* chalcopyrite magnesium silicon arsenide, (110) surface plane, t_film = 12.6 Å: PBEsol EA 4.33 eV
* gallium phosphide, (110) surface plane, t_film = 7.8 Å: r2SCAN EA 4.08 eV; vs measured: electron affinity 3.74 eV ((110) face, photoemission ionisation energy less the band gap)
* ZnTe (P6422), (10-10) surface, 6.2 Å film: PBE EA 3.65 eV; vs measured: ZnTe (F-43m): electron affinity 3.5 eV (approximate value)
* rutile tin dioxide (P4₂/mnm), (100) surface plane, t_film = 9.7 Å: PBE EA 6.55 eV; vs measured: SnO2 (P42/mnm): electron affinity 5 eV
* CdZnSe2 (R3m), (11-20) surface, 8.3 Å film: PBEsol+D3(BJ) EA 3.95 eV
* molybdomenite (lead selenite), two-dimensional crystal, 2-layer-thick film: vdW-DF2 EA 3.40 eV
* lithium borocarbide (P6₃/mmc), (112̄0) surface plane, t_film = 6.9 Å: PBE EA 3.39 eV
* SnPtTeSSe2, neutral Sn-on-Te antisite in a sheet, 36-atom cell: PBE (remark: doubtful) EA 4.28 eV
* ordered AlP₀.₈As₀.₂ (I4̄), (100) surface plane, t_film = 17.6 Å: PBE EA 4.56 eV
* Cu₂WS₂Se₂ (Fmm2), two-dimensional crystal, number of layers: 1: rSCAN (remark: doubtful) EA 4.01 eV
* ordered Ga₀.₈Al₀.₂As (R3m), (112̄0) surface plane, t_film = 4.1 Å: r2SCAN EA 3.62 eV
* titanium dioxide(B) (C2/m), (001) surface plane, t_film = 12.5 Å: PW91 EA 4.23 eV; vs measured: TiO2 (rutile, P42/mnm): electron affinity 3.9 eV (approximate)
* γ-gallium selenide (R3m), two-dimensional crystal, 3-layer-thick film: rev-vdW-DF2 (remark: doubtful) EA 4.40 eV; vs measured: GaSe (phase not stated): electron affinity 3.35 eV
* indium monoselenide (R3m), two-dimensional crystal, 3-layer-thick film: HSE06@PBE EA 4.44 eV; vs measured: InSe (layered, R3m): electron affinity 4.45 eV (few layers)
* Zr2N2ClBr (R3m), sheet, 1 layer: PBE+D3(BJ) (remark: doubtful) EA 4.54 eV
* MgSiN2 (R3m), (11-20) surface, 9.2 Å film: HSE06@PBE EA 2.74 eV